| compound | space group | case | method | remark | calculated band-gap energy [eV] | measured |
|---|---|---|---|---|---|---|
| barium fluorotitanate (BaTiF6) | Fm-3m | - | PBEsol | - | 5.04 | - |
| 3C-carborundum | F-43m | - | HSE06 | - | 2.23 | band gap 2.2 eV (3C, bulk) |
| AgCu2SbTe4 | I-42m | under biaxial strain of -0.75% in the (110) plane | HSE06 | doubtful | 0.35 | - |
| h-boron nitride | - | +0.75% [1-100] uniaxial strain | RS-DDH | - | 6.26 | unstrained BN (hexagonal, P63/mmc): band gap 5.9 eV |
| BaBiSe3 | Imma | - | BLYP | - | 0.00 | BaBiSe3 (orthorhombic BaBiSe3 type, P212121): band gap 0.9 eV (powder, 300 K, diffuse reflectance) |
| magnesium fluosilicate (MgSiF6) | Fm-3m | - | HSE06 | - | 9.95 | - |
| As2BiGa4P | I-4 | - | HSE06 | - | 0.68 | - |
| GaInY2 | Amm2 | - | r2SCAN+rVV10 | - | 0.00 | - |
| EuLaPo2 | P4/mmm | [001]–[100] shear strain: +0.75% | HSEsol | - | 0.00 | - |
| GaBNAs | P-6m2 | +1% biaxial strain in the (0001) plane, other dimensions held | evGW@r2SCAN | - | 0.39 | - |
| KLi3S4Ti | P-43m | - | PBEsol | - | 2.73 | - |
| BaBi2O3S3 | Cm | - | HSE06 | - | 1.18 | - |
| CMg2OSc6 | Fm-3m | - | PBEsol | - | 0.00 | - |
| Au3Pd2 | Immm | - | HSE06 | - | 0.00 | - |
| Au5SrZn | I-4m2 | - | PBEsol | - | 0.00 | - |
| Pt2ScTi | P4/mmm | lattice parameters set to ScTiNi2 values | r2SCAN | - | 0.00 | - |
| CdS3TeZn3 | P3m1 | - | r2SCAN0 | - | 2.08 | - |
| TiVRhPt | Pmmm | - | HSE06 | - | 0.00 | - |
| Ba4Ge3O10 | I4/mmm | lattice parameters set to Ba4Sn3O10 values | PBEsol | - | 0.00 | - |
| C2SiZr | P63mc | under biaxial strain of -0.75% in the (0001) plane | M11 | - | 5.84 | - |
| Li2S3SeSnZn | P1 | - | PBEsol | - | 1.94 | - |
| bismuth orthoniobate (BiNbO4) | Pbcn | - | HSE06 | - | 3.62 | BiNbO4 (phase not stated): band gap 2.6 eV |
| CdHg4SSeTe3 | Cm | - | PBEsol | - | 0.00 | - |
| BO3Sr | P1 | lattice parameters set to BaBO3 values | DD-PBE0+SOC | - | 7.41 | - |